DFT results

[DFT-PBE] KLaBiTaO6 in P4mm: atomic volume = 16.6 Å3/atom
[EAM (force field)] Co-Pt-Ni-Cu compound CoPt3Ni2Cu6 in Pmm2, +2.4% (100) biaxial strain: atomic volume = 12.0 Å3/atom
[DFT (LDA)] SnGeSeTe in R3m, uniaxial strain ε = +3% along [0001]: atomic volume = 26.4 Å3/atom
[DFT-r2SCAN] rhombohedral B13N2, P = 8 GPa: lattice parameter a = 5.428 angstrom, cell length c = 12.25 angstrom, crystal density = 2.686 g/cc, average distance from each atom to its closest neighbor = 1.581 angstrom, shortest N–neighbor distance in the first coordination shell = 1.411 angstrom, maximum distance from N to its first-shell neighbors = 1.551 angstrom [experiment: B13N2 (R-3m) at ambient pressure: a = 5.446, c = 12.265 Å (297 K, diffraction), density = 2.666 g/cm³]
[mBJ] iron gallium oxide (Fe3GaO6) in R3, +0.5% (0001) biaxial strain: net magnetic moment μ = 0.50 μB per atom
[PW91] TiWCo4 in F-43m: net magnetic moment μ = 0.26 μB per atom
[DFT-r2SCAN] Pd-Ag-Cu compound Pd2AgCu in Fm-3m: average Fermi velocity = 3.728 10⁵ m/s
[PBE+rVV10L] tin strontium niobium oxide (SnSrNb2O6) in P4/mmm: DOS near EF (about ±0.2 eV) = 0.346 states/eV per atom
[DFT (LDA)] Cs2Zn3N2Se in P6/mmm: electron effective mass = 0.25 m0
[WC] cesium lithium sulfide (CsLi3S2) in P-3m1: directionally averaged hole effective mass (harmonic mean) = 2.549 m0, Hill shear modulus = 4.31 GPa, Young's modulus (Voigt–Reuss–Hill average) = 11.08 GPa, elastic constant C11 = 16.69 GPa, elastic constant C12 = 8.17 GPa
[DFT-PBE] rubidium gold antimonide (Rb3Au3Sb2) in R-3m: directionally averaged hole effective mass (harmonic mean) = 0.479 m0
[DFT (LDA)] Rh-Cu compound Rh2Cu in I4/mcm, +1.5% (100) biaxial strain: DOS near EF (about ±0.2 eV) = 1.805 states/eV per atom, spin polarisation of the electronic states near the Fermi level = 1.76 %, max. atomic spin moment ms = 0.618 μ_B
[rev-vdW-DF2] Ge4S2SeTe in Pm, +2% (001) biaxial strain: maximum distance from Ge to its first-shell neighbors = 2.621 angstrom, strain along the (001) plane normal = -1.054 %
[MACE-MPA-0 (machine-learned potential)] MgGeN2 in P3m1, +3% uniaxial strain along [0001], other dimensions held: total energy per atom referenced to zero strain = 9.028 meV/atom, σ (uniaxial, tension positive) = 7.561 GPa
[DFT-PBEsol] Sc2GaAl2As5 in Imm2: directionally averaged hole effective mass (harmonic mean) = 0.399 m0
[DFT-PBEsol] CuRu in Pm-3m, on the lattice of TiRu: DOS near EF (about ±0.2 eV) = 1.560 states/eV per atom, average Fermi velocity = 3.195 10⁵ m/s, max. atomic spin moment ms = 0.000 μ_B